DFT results

At the r2SCANh level, MgBe7Cd8Sn16P32 (P-4, tetragonal) shows an atomic volume of 23 Å³ per atom.
At the r2SCAN+U level, Ca16SnV15O48 (P-1, triclinic) shows an atomic volume of 11 Å³ per atom.
According to DFT (r2SCAN), LiInW2O8 (C2/c) has an atomic volume of 12 Å³ per atom. When LiInW2O8 (C2/c) is measured, the volume is 11.47 Å³/atom (293 K, diffraction).
At the r2SCAN+rVV10 level, Y3MgIn2 (Cmmm, orthorhombic) shows an atomic volume of 26 Å³ per atom.